{"compound": "orthorhombic GeSc₂S₂Te₂", "space_group": "Imm2", "method": "DFT-PBE", "computed band gap [eV]": 0.00}
{"compound": "tetragonal ordered Sn₀.₅Ge₀.₂₅Si₀.₂₅O₂", "space_group": "I4̄", "system": "+1.5% isotropic strain within the (100) plane", "method": "DFT-HSE06", "computed band gap [eV]": 3.23}
{"compound": "orthorhombic SrTaNO₂", "space_group": "Pmc2₁", "method": "HSE06@PBE", "computed band gap [eV]": 2.42, "expt.": "SrTaNO2 (alloy, I4/mcm): band gap = 2.2 eV"}
{"compound": "LuGaO3", "space_group": "Cm", "method": "HSE06@PBE", "computed band gap [eV]": 4.59}